First-principles data

Compound & Symmetry & Case & Theory & Remark & Result & experiment \\
\hline
ordered Si$_{0.5}$Ge$_{0.3}$Sn$_{0.2}$ & R3m & at 2 GPa & GGA-PBEsol & - & unit-cell parameter a 3.948 Å; unit-cell parameter c 50.07 Å; mass density 4.392 g/cc; average nearest-neighbor distance ⟨d$_{NN}$⟩ 2.415 Å; shortest Ge–neighbor distance in the first coordination shell 2.376 Å; maximum distance from Ge to its first-shell neighbors 2.609 Å & - \\
cobalt(II) antimonate & P4$_2$/mnm & - & PBE+U & - & largest local magnetic moment (spin contribution) 2.654 Bohr magnetons & ordered moment = 3.3 μB (for Co, give or take 0.2, extrapolated to 0 K, by neutron diffraction) \\
ordered Ge$_{0.4}$Si$_{0.6}$ & Imm2 & +0.5% uniaxial strain along [001] & r²SCAN & - & direction-averaged hole mass m$_h$ (harmonic mean) 0.174 m₀; strain-induced change in total energy 0.187 meV atom⁻¹; tension-positive uniaxial stress 0.645 GPa & - \\
TaSe2 & P63/mmc & at 2 GPa & PBE+D3(BJ) & - & unit-cell parameter a 3.400 Å; unit-cell parameter c 12.39 Å; mass density 9.077 g/cc; average nearest-neighbor distance ⟨d$_{NN}$⟩ 2.586 Å; shortest Ta–neighbor distance in the first coordination shell 2.586 Å; maximum distance from Ta to its first-shell neighbors 2.586 Å & TaSe2 (2H, P63/mmc) at ambient pressure: density = 8.66 g/cm³; TaSe2 (P63/mmc) at ambient pressure: a = 3.43, c = 12.71 Å (powder X-ray diffraction) \\
hafnium germanate & I$\bar{4}$m2 & - & WC & - & ΔH$_f$ -2.54 eV atom⁻¹ & - \\
KCo$_2$Mg$_9$ & P6/mmm & - & MACE-MPA-0 (machine-learned potential) & - & cell volume per atom 23.8 A^3/atom & - \\
ordered Ta$_{0.25}$Nb$_{0.75}$P & C2 & -0.5% uniaxial strain along [100] & rev-vdW-DF2 & - & cell volume per atom 15.9 A^3/atom & - \\
Pb2TiSnO6 & I4mm & - & GGA-PBEsol & - & m$_e$* 0.32 m₀ & - \\
ordered NiGe$_{0.5}$Si$_{0.5}$ & Pmm2 & - & GGA-PBEsol & - & maximum distance from Ge to its first-shell neighbors 2.777 Å & - \\
PbSi$_2$C$_2$Sn & P3m1 & -1.2% uniaxial strain along [0001] & rev-vdW-DF2 & - & mean lateral strain ε$_{lat}$ 0.052 % & - \\
rock-salt lead(II) telluride & - & - & SevenNet-l3i5 (machine-learned potential) & - & cell volume per atom 35.4 A^3/atom & volume = 33.73 Å³/atom (diffraction) \\
InAl$_2$BP$_4$ & P3m1 & +1.5% uniaxial strain along [0001] & optB88-vdW & without LO-TO splitting & highest Γ-point phonon frequency 658 cm-1 & - \\